Computed values

When As substituting for S (next to 4 Pb and 2 Sn) in Pb7SnS6Se2 (space group P2/m) (1 in 12) is calculated with HSE06 hybrid DFT, the calculated widest gap near the Fermi level is 0.324 eV and the calculated gap between filled and empty levels is 0.000 eV.
When a Mn_W center in scheelite-type BaO4W (space group I41/a, no. 88) (1-in-4 replacement) is calculated with HSE06 hybrid DFT (remark: doubtful), the calculated widest gap near the Fermi level is 2.080 eV.
We ran HSE06 hybrid DFT on a Zn_Cd center (site 2 of 2) in Cd3Hg2S4Se (space group F222, no. 22) (1-in-9 replacement) and found that its calculated widest gap near the Fermi level is 1.029 eV and its calculated gap between filled and empty levels is 1.029 eV.
When a N_P center in Al3As5In3P (space group P1, no. 1) (1-in-4 replacement) is calculated with HSE06 hybrid DFT, the calculated widest gap near the Fermi level is 1.012 eV and the calculated gap between filled and empty levels is 1.012 eV.
When F2Hg (space group Fm-3m, no. 225) is calculated with HSE06 hybrid DFT, the calculated widest gap near the Fermi level is 2.898 eV and the calculated gap between filled and empty levels is 2.898 eV.
When a Br_I center in INa2O6Sc (space group R-3, no. 148) (1-in-4 replacement) is calculated with HISS, the calculated widest gap near the Fermi level is 4.315 eV and the calculated gap between filled and empty levels is 4.315 eV.
When a Gd_Ba center in cubic BaO3Sn (space group Pm-3m, no. 221) (x_Gd = 7.14%) is calculated with HSE06 hybrid DFT, the calculated widest gap near the Fermi level is 2.451 eV, the net spin moment of the cell is 8 μB and the largest spin moment on one atom is 6.856 μB. Experiment gives undoped BaO3Sn (cubic perovskite, Pm-3m) a band gap of 2.95 eV (single crystal, optical transmission).
When a Nb_Zr center (site 2 of 2) in Bi2Ni4Sb2Zr3 (space group Fmm2, no. 42) (1-in-9 replacement) is calculated with HSE06 hybrid DFT, the calculated widest gap near the Fermi level is 0.600 eV and the calculated gap between filled and empty levels is 0.000 eV.
When a N_O center (site 4 of 4) in BaO9Sr2Ti3 (space group P4/mmm, no. 123) (x_N = 11.1%) is calculated with HSE06 hybrid DFT (remark: doubtful: the cell's symmetry or starting geometry may have kept it from a lower structure), the calculated widest gap near the Fermi level is 0.681 eV and the calculated gap between filled and empty levels is 0.000 eV.
We ran HSE06 hybrid DFT on a neutral Vac_Zn center (site 1 of 3) in ordered Cd0.5Zn0.5Se (space group C2, no. 5) (supercell of 36 atoms) (remark: doubtful: a hybrid seldom loses a moment, so this one has probably kept a false state from its start) and found that its calculated widest gap near the Fermi level is 1.688 eV, its calculated gap between filled and empty levels is 0.000 eV, its net spin moment of the cell is 0.000 μB and its largest spin moment on one atom is 0.000 μB. In experiments on undoped Cd0.5Zn0.5Se (alloy, F-43m), the band gap is 2.1 eV (experimental value quoted from Adachi's 2009 compilation).
We ran HSE06 hybrid DFT on V substituting for Ge in GeO2 (space group I4/m) (12.5% V) (remark: doubtful) and found that its calculated widest gap near the Fermi level is 3.081 eV. Experiment gives undoped GeO2 (rutile, P42/mnm) a band gap of 4.68 eV (10 K, optical absorption).
We ran B1WC on a neutral Mg vacancy (site 2 of 3) in Mg5Zn3O8 (space group P2/m) (32-atom cell) and found that its calculated widest gap near the Fermi level is 3.583 eV, its net spin moment of the cell is 2 μB and its largest spin moment on one atom is 0.230 μB.
We ran r2SCAN meta-GGA on a Sn_V center in LiRb2S4V (space group Fddd, no. 70) (1-in-4 replacement) and found that its calculated widest gap near the Fermi level is 1.783 eV and its calculated gap between filled and empty levels is 0.000 eV.
We ran r2SCAN meta-GGA on a vanadium dopant on a germanium site in GeSe3Tl2 (space group P-1, no. 2) (1-in-6 replacement) and found that its calculated widest gap near the Fermi level is 0.965 eV and its calculated gap between filled and empty levels is 0.965 eV. In experiments on undoped GeSe3Tl2 (triclinic, P-1), the band gap is 1.7 eV.
We ran HSE06 hybrid DFT on a neutral Pb_Th center in PbRb2S4Th (space group P2/m, no. 10) (supercell of 32 atoms) (remark: doubtful: the k-mesh, or the interpolation on it, may be too coarse) and found that its calculated widest gap near the Fermi level is 2.602 eV and its calculated gap between filled and empty levels is 0.000 eV.
We ran SCAN0 on a Pb_In center in InS2Sc (space group R-3m, no. 166) (1-in-7 replacement) (remark: doubtful: the cells may differ in a second way, such as a distortion that only some of them made, so their differences needn't come from the stated change) and found that its calculated widest gap near the Fermi level is 0.991 eV.
When a N_O center (2-fold site) in O2Ti (space group I4/m, no. 87) (1-in-24 replacement) is calculated with GW (G0W0 from r²SCAN), the calculated widest gap near the Fermi level is 1.910 eV and the calculated gap between filled and empty levels is 1.910 eV. In experiments on undoped O2Ti (phase not stated), the band gap is 3.0 eV (298 K).
When an As_S center (site 4 of 4) in Hf2S4Se2Sn (space group P3m1, no. 156) (1-in-16 replacement) is calculated with MN15 (remark: doubtful: a missing or small moment may come from starting with too little spin, or none), the calculated widest gap near the Fermi level is 0.663 eV, the calculated gap between filled and empty levels is 0.000 eV, the net spin moment of the cell is 0.000 μB and the largest spin moment on one atom is 0.000 μB.
When Cu substituting for Ca in Li2CaMgCl6 (space group R3) (1 in 4) is calculated with HSE06 hybrid DFT, the calculated widest gap near the Fermi level is 4.237 eV, the calculated gap between filled and empty levels is 2.073 eV, the net spin moment of the cell is 1 μB and the largest spin moment on one atom is 0.676 μB.
When a neutral Vac_O center in CdFe2O4 (space group I41/amd, no. 141) (supercell of 28 atoms) is calculated with MS1, the calculated widest gap near the Fermi level is 0.445 eV and the calculated gap between filled and empty levels is 0.445 eV. When CdFe2O4 (Fd-3m) is measured, the band gap is 2.3 eV (n-type electrode).
We ran vdW-DF2 on ordered PtS0.5Se0.5 (space group P-4m2, no. 115) and found that its calculated widest gap near the Fermi level is 0.204 eV and its calculated gap between filled and empty levels is 0.204 eV.
When a Hf_Ta center in Ca2O7Ta2 (space group C2/m, no. 12) (1-in-6 replacement) is calculated with r²SCAN+rVV10, the calculated widest gap near the Fermi level is 4.951 eV and the calculated gap between filled and empty levels is 0.129 eV.
When a Sn_Sb center in Ba3NiO9Sb2 (space group P-3m1, no. 164) (1-in-4 replacement) is calculated with r²SCAN+rVV10 (remark: doubtful: the moment doesn't fit the electron count, so bands are partly filled on this k-mesh), the calculated widest gap near the Fermi level is 0.773 eV and the calculated gap between filled and empty levels is 0.000 eV.
When As substituting for N in AgNCO (space group P21/m) (1 in 8) is calculated with HSE06+D3(BJ), the calculated widest gap near the Fermi level is 3.713 eV and the calculated gap between filled and empty levels is 3.713 eV.